Computed values

TiPSe (Immm, No. 71) by PET-OMat-S (machine-learned potential) -> volume per atom 16.8 A^3/atom
RbSr2TlI6 (R3) by DFT (PBEsol) -> direction-averaged optical dielectric constant 3.608, directionally averaged long-wavelength refractive index 1.899, optical birefringence (extraordinary minus ordinary) -0.025
Ta$_{3}$Pd (Pm-3n, No. 223) by WC -> volume per atom 17.0 A^3/atom
Nb$_{5}$Ta (C2/m, No. 12) by PET-OMAD-S (machine-learned potential) -> E$_{f}$ 0.00 eV atom⁻¹
Ga4NP2As (Cm), -1.2% biaxial strain in the (001) plane by DFT (r2SCAN) -> E$_{strain}$ 3.051 meV per atom, direction-averaged in-plane stress σ$_{ip}$ (positive for tension) -2.263 GPa
Ti$_{2}$Co (I4/mmm, No. 139) by optB88-vdW -> total magnetic moment per atom 0.06 Bohr magnetons per atom
ordered Hf$_{0.25}$Zr$_{0.75}$O$_{2}$ (C222, No. 21) by DFT (PBEsol) -> bulk modulus 185 GPa
NiSn (P63/mmc), -1.5% uniaxial strain along [0001] by WC (remark: without LO-TO splitting) -> highest Γ-point phonon frequency 300 cm-1
Cu3Ti-type Cu$_{3}$Sn, shear strain of +1.5% between the [010] and [100] directions by MACE-MPA-0 (machine-learned potential) -> lowest zone-centre optic mode frequency (negative when imaginary) 82.83 cm-1
RbLiHgTe$_{2}$ (I-4m2, No. 119) by DFT (PBEsol) -> volume per atom 31.1 A^3/atom
RuAl$_{2}$ (Fddd, No. 70), (100) plane strained biaxially by +1% by DFT (r2SCAN) -> volume per atom 14.0 A^3/atom
Co$_{2}$NiIn$_{3}$ (P4/mmm, No. 123) by PET-OMat-S (machine-learned potential) -> volume per atom 15.4 A^3/atom
MgBi$_{4}$O$_{8}$ (P-1, No. 2), (001) in-plane biaxial strain of +2%, no out-of-plane cell relaxation by evGW0@r2SCAN -> computed bandgap energy 2.24 eV
rock-salt InN (Fm-3m), -2.4% biaxial strain in the (110) plane, other dimensions held by GFN1-xTB (tight binding) (remark: without LO-TO splitting) -> highest Γ-point phonon frequency 302 cm-1; vs experiment: InN (F-43m): highest zone-centre phonon 457 cm⁻¹ (film, Raman scattering)
Mg$_{2}$ZnO$_{3}$ (P4$_{2}$/mmc, No. 131) by DFT (r2SCAN) -> a 5.569 Å, lattice parameter c 5.590 Å, volumetric mass density 3.103 g/cm^3, mean distance to the closest neighbouring atom 1.969 Å
SiC (P4$_{2}$/mnm, No. 136) by DFT (PBEsol) -> volume per atom 10.9 A^3/atom; vs experiment: SiC (R3m): volume 10.33 Å³/atom (diffraction)